We ran r²SCAN+U on orthorhombic FeLi$_2$F$_4$ in Fdd2, no. 43 and found that its compression modulus is 71 GPa. When orthorhombic Mo$_2$ThLaO$_7$ in Imma, no. 74 is calculated with r²SCAN+U, the compression modulus is 190 GPa. When tetragonal AuRuScLu in P4/nmm, no. 129 is calculated with DFT-PBEsol, the compression modulus is 126 GPa. We ran DFT (r2SCAN) on orthorhombic Ni$_2$Li$_3$N$_2$ in Pmm2, no. 25 and found that its compression modulus is 70 GPa. When tetragonal GaMn$_2$Mg in I4/mmm, no. 139 is calculated with DFT (r2SCAN), the compression modulus is 71 GPa. When Zn2CoMnO4 in P3m1 is calculated with r²SCAN+U, the compression modulus is 139 GPa. When rhombohedral Mo$_6$NbS$_8$ in R-3, no. 148 is calculated with DFT (r2SCAN), the compression modulus is 105 GPa. We ran r²SCAN+rVV10 on trigonal PtSr$_2$I$_2$ in P-3m1, no. 164 and found that its compression modulus is 19 GPa. When monoclinic Fe$_5$Ag$_2$NaS$_9$ in P2$_1$, no. 4 is calculated with DFT (r2SCAN), the compression modulus is 38 GPa. We ran DFT (r2SCAN) on LiMnCoGe in F-43m and found that its compression modulus is 111 GPa. We ran r²SCAN+U on CaCuO2 in Cmmm and found that its compression modulus is 127 GPa. As measured, CaCuO2 (P4/mmm) has a bulk modulus of 96 GPa. When monoclinic Co$_2$O$_3$ (cobaltic oxide) in C2/m, no. 12 is calculated with r²SCAN+U, the compression modulus is 145 GPa. We ran r²SCAN+rVV10 on orthorhombic SiO (silicon monoxide) in Cmcm, no. 63 and found that its compression modulus is 63 GPa. We ran r²SCAN+rVV10 on CuMg2AlTe4 in I-42m and found that its compression modulus is 47 GPa. We ran DFT (r2SCAN) on Tl2CaO4 in Cmcm and found that its compression modulus is 129 GPa. When rhombohedral CrNbHf$_2$C$_4$ in R-3m, no. 166 is calculated with DFT (r2SCAN), the compression modulus is 249 GPa.